DFT results

SrBi2O4 (space group C2/m) by r2SCAN -> mean atomic volume 19.0 A^3/atom
C15 ZrMo2 (space group Fd-3m), (211) surface by r2SCAN -> surface energy 2.82 J/m²
Co<sub>3</sub>Fe<sub>2</sub> (space group I4/mmm) by r2SCAN -> theoretical E<sub>g</sub> 0.00 eV
ZrCoSn (space group P-62m) by PBEsol+DMFT at 600 K with a fixed double counting -> minimum of the magnetic-ion character at the VBM and at the CBM (DMFT, 0 if gapless or if the gap is set by a wide band) 0.00 %
MnZrGe (space group Pnma) by the RPA on a reaction (on r²SCAN's orbitals, with some energies from r²SCAN) (remark: from its rivals) -> −ΔE<sub>RPA</sub> for N<sub>2</sub> uptake 3.92 eV per molecule
Mn<sub>4</sub>Cu<sub>3</sub>SrO<sub>12</sub> (space group Im-3) by HSE06 -> theoretical direct band gap 2.09 eV, density 6.09 g/cm^3, signed distance to the hull of all other phases (positive above) 35 meV atom⁻¹
MgCN<sub>2</sub> (space group R-3m) by AFQMC on the volume (with the RPA's size correction) -> AFQMC bulk modulus 95.5 GPa, volume from auxiliary-field quantum Monte Carlo 10.88 A^3/atom, volume correction ΔV/V from AFQMC 0.2 %
Ba3Y2O6 (space group I4/mmm) by r2SCAN -> formation enthalpy -3.24 eV atom⁻¹
Ni(NH3)2C2O4 (space group C2/m) by r²SCAN+rVV10 -> formation enthalpy -0.83 eV atom⁻¹
CaLiN (space group Pnma) by HSE06 -> theoretical direct band gap 2.40 eV
Mn<sub>4</sub>Sc<sub>3</sub>Ge<sub>4</sub> (space group Immm) by r2SCAN -> magnetization M 0.00 μB per atom
Ba2MgP2 (space group Cmc21) by derived from diffusion Monte Carlo on cohesion (with LDA's fixed nodes) and from the RPA on formation and cohesion (on r²SCAN's orbitals) -> amount by which the random phase approximation underestimates the cohesive energy 0.04 eV atom⁻¹
CaGe<sub>2</sub> (space group P-3m1) by the RPA on formation and cohesion (on r²SCAN's orbitals) -> atomisation energy per atom within the random phase approximation (RPA) 3.55 eV atom⁻¹, formation energy from exact exchange plus RPA correlation (EXX+RPA) -0.458 eV atom⁻¹
beta-Zn<sub>2</sub>BaAs<sub>2</sub> by r²SCAN+rVV10 -> mean atomic volume 22.6 A^3/atom [expt.: Zn2BaAs2 (Pnma): volume = 23.19 Å³/atom (diffraction)]
Hf<sub>2</sub>Ba<sub>3</sub>O<sub>7</sub> (space group I4/mmm) by the RPA on formation and cohesion (on r²SCAN's orbitals) -> atomisation energy per atom within the random phase approximation (RPA) 6.48 eV atom⁻¹, formation energy from exact exchange plus RPA correlation (EXX+RPA) -3.54 eV atom⁻¹
YMn2B6 (space group Immm), double counting: fixed, kelvin: 600 by r²SCAN+DMFT at 600 K with a fixed double counting, paramagnetic -> energy gap from paramagnetic DMFT 0.0 eV
W<sub>2</sub>CuYbO<sub>8</sub> (space group P2/c) by r²SCAN+U -> formation enthalpy -2.33 eV atom⁻¹
Mn6Co6Ga3Ge (space group R-3m), (01-12) surface by r2SCAN -> surface energy 1.92 J/m²
ZnEu<sub>2</sub>Ge<sub>3</sub> (space group P6<sub>3</sub>/mmc) by r2SCAN (remark: the magnetic order is undecided) -> maximum magnetic moment on an individual atom 6.80 μB, volume magnetization μ<sub>0M</sub> 0.00 T, modulus of the electron spin polarization P(E<sub>F</sub>) 0.00 %, energy of the lowest non-ferromagnetic order relative to the ferromagnetic state -1 meV per magnetic atom
IrY<sub>2</sub>Ge<sub>2</sub> (space group C2/m) by r2SCAN -> density 8.26 g/cm^3, signed distance to the hull of all other phases (positive above) -9 meV atom⁻¹, cohesive energy 5.64 eV atom⁻¹, total DOS at the Fermi energy 0.39 per eV per atom
Mn2Pd9Bi (space group P4/mmm) by r2SCAN -> mean atomic volume 15.6 A^3/atom
Zn<sub>2</sub>Ca (space group P6<sub>3</sub>/mmc) by PBEsol -> formation enthalpy -0.28 eV atom⁻¹ [expt.: Zn2Ca (Imma): formation enthalpy = -22.5 kcal/mol, or -0.325 eV/atom (298 K)]
Al<sub>2</sub>S<sub>3</sub> (space group R-3c) by AFQMC on cohesion (with the RPA's size correction) -> atomisation energy per atom calculated with AFQMC 4.53 eV atom⁻¹, correlation share of E<sub>coh</sub> 39 % [expt.: Al2S3 (P61): cohesive energy = 4.59 eV per atom (heats of formation)]
gudmundite (FeSbS) by r²SCAN+rVV10 (remark: the crystal is unstable) -> exothermicity of the O<sub>2</sub> uptake reaction 6.36 eV per molecule